Calculated properties

[hybrid DFT (HSE06)] LaLu3O6 (Cm): average volume per atom = 13.9 A^3/atom
[vdW-DF3-opt2] Zr4SiC2 (Cmcm, no. 63): average volume per atom = 16.0 A^3/atom
[DFT (r2SCAN)] Cr2B (Fddd, no. 70): average volume per atom = 9.2 A^3/atom [expt.: Cr2B (I4/mcm): volume = 9.67 Å³/atom (diffraction)]
[MS0] Os6TiTa2Mg3 (Cmmm, no. 65): average volume per atom = 15.0 A^3/atom
[hybrid DFT (HSE06)] Ga6Pd2Ni2Ca (Amm2, no. 38): average volume per atom = 15.9 A^3/atom
[DFT (r2SCAN)] Ag4HfSc (P4/mmm, no. 123): average volume per atom = 18.5 A^3/atom
[DFT (PBEsol)] ScW (P4/nmm): average volume per atom = 19.2 A^3/atom
[DFT (r2SCAN)] RhLa2Se (R-3m, no. 166): average volume per atom = 27.8 A^3/atom